r2SCAN gives SrMnSb2 (strontium manganese antimonide) (space group P4/nmm) (-0.75% (001) biaxial strain) a volume of 28 Å³ per atom. HSE06 predicts that NaSrHfNbO6 (space group P4_2/mmc) has a volume of 13 Å³ per atom. rVV10 gives CH2ClI (space group Pna21) a volume of 19 Å³ per atom. When it is measured, the volume is 20.71 Å³/atom (180 K, diffraction). r2SCAN+D3(BJ)-ATM predicts that Ti3B2O (space group C2/m) has a volume of 11 Å³ per atom. r2SCAN predicts that As2SO5 (space group Cm) (under 5 GPa) has a volume of 13 Å³ per atom. mBEEF gives MgPb3Se4 (magnesium lead selenide) (space group P-43m) a volume of 36 Å³ per atom. PBEsol predicts that LaMnGe (lanthanum manganese germanide) (space group P4/nmm) (-1% axial strain in the [001] direction) has a volume of 20 Å³ per atom. r2SCAN+D3(BJ)-ATM predicts that ScAuSnS4 (scandium gold tin sulfide) (space group Imma) has a volume of 22 Å³ per atom. MACE-MPA-0+D3(BJ) (machine-learned potential) predicts that C3H6NSb (space group C2/c) (at 1 GPa) (remark: doubtful: it relaxed to a cell whose proportions differ from the given one's by over 8%) has a volume of 12 Å³ per atom. Experimentally, C3H6NSb (C2/c) at ambient pressure has a volume of 12.48 Å³/atom (173 K, diffraction). rVV10 gives C20H10N2 (space group P-1) (under 4 GPa) (remark: doubtful: the cell isn't fully relaxed) a volume of 9 Å³ per atom. When C20H10N2 (P-1) at ambient pressure is measured, the volume is 10.24 Å³/atom (100 K, diffraction). LDA predicts that intermetallic PdRu (space group P-3m1) has a volume of 14 Å³ per atom. r2SCAN gives intermetallic WAl5 (space group R32) a volume of 15 Å³ per atom.